compound & symmetry & system & experimental value & method & remark & enthalpy of formation [eV/atom] \\
\hline
1T-TiS2 & - & - & formation enthalpy = -407.1 kJ/mol (hexagonal, 298 K) & PET-OMat-S (machine-learned potential) & doubtful: it includes the strain energy of another functional's geometry & -1.28 \\
Cr8Ir & I4/mmm, #139 & - & - & DFT (PBEsol) & - & 0.03 \\
ZnSnSeTe & Amm2, #38 & - & - & DFT-LDA & doubtful: it includes the strain energy of another functional's geometry & -0.06 \\
Ba2UMgS6 & Fm-3m, #225 & - & - & HSE06 hybrid DFT & doubtful: it includes the strain energy of another functional's geometry & -1.82 \\
Ta6V6PdPt3 & R3, #146 & - & - & OFR2 & doubtful: it includes the strain energy of another functional's geometry & -0.35 \\
antiperovskite Fe3CuN & - & - & - & DFT (PBEsol) & - & -0.10 \\
Cu4Si & I4/m, #87 & - & - & DFT (PBEsol) & - & -0.09 \\
CSe2 & P-3m1 & - & - & TPSS & doubtful: it includes the strain energy of another functional's geometry & 1.33 \\
ReB3 & R-3m, #166 & - & - & rVV10 & doubtful: it includes the strain energy of another functional's geometry & -0.06 \\
K3Rb2AuO2Te & P-4m2, #115 & - & - & TM & - & -1.05 \\
HfSiO4 & F-43m, #216 & - & HfSiO4 (I41/amd): formation enthalpy = -2050 kJ/mol (powder, 298 K, drop solution calorimetry) & DFT (PBEsol) & - & -3.05 \\
V2GaCl6 & C2/m, #12 & - & - & N12 & doubtful: it includes the strain energy of another functional's geometry & -0.99 \\
SrNiBr6 & R-3, #148 & - & - & HSE06 hybrid DFT & - & -0.98 \\
In3Al2Ga2P2As5 & Cm, #8 & - & - & DFT (PBEsol) & - & -0.30 \\
FeAg12In3 & P4/mmm, #123 & - & - & MACE-MPA-0 (machine-learned potential) & - & 0.05 \\
Cs3MoO8 & I-42m, #121 & - & - & r2SCAN meta-GGA & - & -1.33 \\
TaMoSi & Pnma, #62 & - & - & PET-OMat-S (machine-learned potential) & - & -0.48 \\
ZrCoSi & P63mc, #186 & - & - & PET-OMat-S (machine-learned potential) & - & -0.75 \\
Zr2Cd3Ga & Fmmm, #69 & - & - & MACE-MPA-0 (machine-learned potential) & - & -0.17 \\
MgIn2GeN4 & Pmm2, #25 & - & - & vdW-DF3-opt1 & doubtful: it includes the strain energy of another functional's geometry & -0.17 \\
SrCaZnS3 & Cmcm, #63 & - & - & r2SCAN meta-GGA & - & -1.90 \\
HfVSe3Te & Pm, #6 & - & - & r²SCAN+rVV10 & - & -1.05 \\
HfTaGe & I4/mmm & - & - & DFT-LDA & doubtful: it includes the strain energy of another functional's geometry & -0.61 \\
Hg2CdTe3 & I4/mmm, #139 & - & - & DFT (PBEsol) & - & -0.13 \\
Co6PdCu & Pmm2, #25 & - & - & PET-OMat-S (machine-learned potential) & - & 0.05 \\
Cd7S5Se2 & C2/m & - & - & MACE-MPA-0 (machine-learned potential) & - & -0.50 \\
MgLaNi2Ga2 & P-3m1, #164 & - & - & HSE06 hybrid DFT & doubtful: it includes the strain energy of another functional's geometry & -0.52 \\
W3C & Pnma, #62 & - & - & DFT-LDA & doubtful: it includes the strain energy of another functional's geometry & 0.09 \\
Pt4Cu3Al & I4/mmm, #139 & - & - & OFR2 & doubtful: it includes the strain energy of another functional's geometry & -0.44 \\
Ti5Au & C2/m, #12 & - & - & DFT (PBEsol) & - & -0.17 \\
BaSrAu2Sn & Imm2 & Imm2 order with 47% unlike pairs & - & r2SCAN meta-GGA & - & -0.80 \\
Ga4Al3NSb6 & R3m, #160 & - & - & MACE-MPA-0 (machine-learned potential) & - & -0.04 \\